Simulation summary

orthorhombic HZnOF (space group Pmn2₁, No. 31)
functional: r2SCAN
average volume per atom: 9.0 Å³/atom
experimental value: HZnOF (Pnma): volume = 9.38 Å³/atom (diffraction)

tetragonal CS₂ (space group P4₂/mnm, No. 136), 1.5 GPa
functional: r2SCAN+D3(BJ)
average volume per atom: 22.9 Å³/atom

orthorhombic CuInBaS₃ (space group Cmcm, No. 63)
functional: WC
average volume per atom: 21.5 Å³/atom

orthorhombic HgCl₂ (space group Cmc2₁, No. 36)
functional: PET-OMat-S+D3(BJ) (machine-learned potential)
average volume per atom: 28.9 Å³/atom
experimental value: HgCl2 (Pnma): volume = 27.37 Å³/atom (diffraction)

trigonal Cu₂CoLa₆Ba₃ (space group P3̄1m, No. 162), P3̄1m ordering, 33% unlike pairs
functional: PBEsol
average volume per atom: 35.8 Å³/atom

monoclinic PbCdLi₂O₄ (space group P2/m, No. 10)
functional: MACE-MPA-0 (machine-learned potential)
average volume per atom: 12.1 Å³/atom

trigonal Y₄SnS₇ (space group P3̄m1, No. 164), 0.5 GPa
functional: LDA
average volume per atom: 23.5 Å³/atom

orthorhombic GaRuLa₃ (space group Fmmm, No. 69)
functional: PBEsol
average volume per atom: 25.3 Å³/atom